TiWO5 (I4mm) by vdW-DF-cx (remark: doubtful) => harmonic average of the effective mass of holes over crystal directions 1.446 m0
HfCoVSi2 (I-4m2) by DFT-LDA => DOS(EF) 0.686 states/eV per atom, spin polarisation in the vicinity of the Fermi level -15.25 %, largest local magnetic moment (spin contribution) 0.733 μB
HfN (P63/mmc) by DFT (r2SCAN) => atomic volume 12 A^3/atom; vs experimental value: HfN (Fm-3m): volume 11.53 Å³/atom (diffraction)
CrC (I4/mmm), keeping the CrN lattice by DFT (PBEsol) => DOS within ~0.4 eV of EF 1.093 states/eV per atom, largest local magnetic moment (spin contribution) 0.123 μB